Pb3TeSeI2 (Cm, #8)
functional: r2SCAN meta-GGA
ΔEf: -0.72 eV atom⁻¹

In4Ga2Se5S (P3m1, #156), [1-100] axis strained uniaxially by -2.4%
functional: HSE06+D3
remark: doubtful: the cell may not be fully relaxed
cell parameter along the c axis: 25.24 Å
average transverse strain: 0.486 %

C2H6Hg (P21/c, #14)
functional: evGW0@r2SCAN
calculated band gap: 6.42 eV

americium oxychloride (AmOCl) (P4/nmm, #129), [110] axis strained uniaxially by +0.75%
functional: GGA-PBEsol
net spin moment: 2.00 μB/atom

MgO (R3m)
functional: SevenNet-l3i5 (machine-learned potential)
volume per atom: 12.3 A^3/atom
experiment: MgO (Fm-3m): volume 9.34 Å³/atom (300 K, diffraction)

Pb5CdTe6 (P-3m1), at 2 GPa
functional: PET-MAD-S 1.6 (machine-learned potential)
volume per atom: 32.4 A^3/atom

Eu2AgAuAs2 (P-6m2), +1% uniaxial strain along [1-100]
functional: GGA-PBEsol
unit cell dimension a: 4.471 Å
cell parameter along the c axis: 7.816 Å
ρ: 9.371 g/cm³
nearest-neighbor distance averaged over all atoms: 2.785 Å
shortest center-to-vertex distance in the Eu coordination polyhedron: 3.216 Å
longest Eu bond length in the first coordination shell: 3.257 Å

VPd3 (Pm-3m), +4.5% uniaxial strain along [001]
functional: r2SCAN+SOC
maximum absolute local orbital moment: 0.023 Bohr magnetons

HfNb5WN7 (I4mm, #107)
functional: MACE-MPA-0 (machine-learned potential)
ΔEf: -0.97 eV atom⁻¹

Fe2MnNi4 (Imm2)
functional: PET-OMat-S (machine-learned potential)
arithmetic mean of the Voigt and Reuss shear moduli: 97.39 GPa
E_Hill: 237.1 GPa
Poisson's ratio νH in the Hill approximation: 0.217
longitudinal wave speed cL in a polycrystal: 5.591 km s⁻¹
transverse sound velocity vt of the polycrystalline aggregate: 3.360 km s⁻¹
θD^el: 496.9 K

Nb2NiBi (P21/m, #11), (010) plane strained biaxially by -0.5%
functional: HSEsol+SOC
density of states N(E) averaged over approximately EF ± 0.2 eV: 0.499 states/eV per atom
E_strain: 0.327 meV/atom
average of the two in-plane principal stresses (tension taken as positive): -0.668 GPa

Nb2TaVGe2 (Immm, #71)
functional: r2SCAN meta-GGA
θD^el: 368.4 K

AgCuF6 (R-3, #148)
functional: DFT-LDA
remark: doubtful: it relaxed to a cell whose proportions differ from the given one's by over 8%
volume per atom: 11.5 A^3/atom

Mg2SnHg2Te5 (R3m, #160)
functional: GGA-PBEsol
density of states N(E) averaged over approximately EF ± 0.2 eV: 0.215 states/eV per atom

ordered Zr0.75Ti0.25As (P3m1, #156)
functional: GGA-PBEsol
ΔEf: -1.16 eV atom⁻¹

Cd5S2Se3 (I4/mmm), -3.6% uniaxial strain along [001]
functional: M11-L
calculated band gap: 0.99 eV

Co2Pt2PdMn2Ni (C2/m, #12)
functional: N12
remark: doubtful: it includes the strain energy of another functional's geometry
ΔEf: -0.06 eV atom⁻¹

zinc diphosphide (ZnP2) (R3m, #160), (11-20) plane strained biaxially by +1%
functional: HSE06 hybrid DFT
calculated band gap: 0.00 eV
experiment: unstrained ZnP2 (P41212): band gap 2.21 eV (optical spectra)

WSiC2 (R3m), -0.8% uniaxial strain along [1-100]
functional: GGA-PBEsol
volume per atom: 11.5 A^3/atom

WV4C5 (P3m1, #156)
functional: PET-MAD-S 1.6 (machine-learned potential)
lowest zone-center optical phonon frequency (negative if imaginary): 90.87 cm⁻¹

Pd2Co3Pt2Ni (I-4m2), +0.75% biaxial strain in the (100) plane
functional: GGA-PBEsol
net spin moment: 0.97 μB/atom

HfSTe (Aem2, #39), +4.5% shear, axes [001] and [010]
functional: r2SCAN+D3(BJ)
nearest-neighbor distance averaged over all atoms: 2.635 Å
shortest center-to-vertex distance in the Hf coordination polyhedron: 2.523 Å
longest Hf bond length in the first coordination shell: 2.553 Å

ordered Cd0.8Zn0.2Se (I-4, #82)
functional: SevenNet-l3i5+D3(BJ) (machine-learned potential)
volume per atom: 27.4 A^3/atom

TaNb2Si6 (P1, #1)
functional: PET-MAD-S 1.6 (machine-learned potential)
ΔEf: -0.51 eV atom⁻¹

ordered NiZr0.5Ti0.5 (C2/m, #12), P = 7.5 GPa
functional: HSE06 hybrid DFT
density of states N(E) averaged over approximately EF ± 0.2 eV: 0.327 states/eV per atom

Co2Ir2CuRu2 (Pm, #6)
functional: SevenNet-l3i5 (machine-learned potential)
remark: without LO-TO splitting
top zone-centre optical mode: 330 cm⁻¹

Sn3SeTe2 (P-3m1, #164)
functional: GGA-PBEsol
arithmetic mean of the Voigt and Reuss shear moduli: 30.70 GPa
E_Hill: 76.33 GPa
Poisson's ratio νH in the Hill approximation: 0.243
longitudinal wave speed cL in a polycrystal: 3.732 km s⁻¹
transverse sound velocity vt of the polycrystalline aggregate: 2.173 km s⁻¹
θD^el: 232.6 K

Mg2CdZnS4 (P3m1)
functional: HSE06 hybrid DFT
electron band mass: 0.23 m_e

YAuSi (P63/mmc, #194)
functional: r2SCAN meta-GGA
C33: 116.6 GPa
C44: 49.92 GPa
Poisson's ratio νH in the Hill approximation: 0.286
longitudinal wave speed cL in a polycrystal: 4.610 km s⁻¹
transverse sound velocity vt of the polycrystalline aggregate: 2.523 km s⁻¹
θD^el: 305.2 K

ordered Si0.5Sn0.5 (P-3m1, #164), [11-20] axis strained uniaxially by +2%
functional: PBE0
remark: doubtful
calculated smallest valence-to-conduction band gap at the same k-point: 1.310 eV

WC-type ruthenium monoboride, [11-20] axis strained uniaxially by -1.6%
functional: TPSS
density of states N(E) averaged over approximately EF ± 0.2 eV: 0.270 states/eV per atom
average Fermi velocity: 6.719 10⁵ m/s

Pd3Al (I4/mmm, #139)
functional: PET-OMAD-S (machine-learned potential)
C44: 84.55 GPa
Poisson's ratio νH in the Hill approximation: 0.382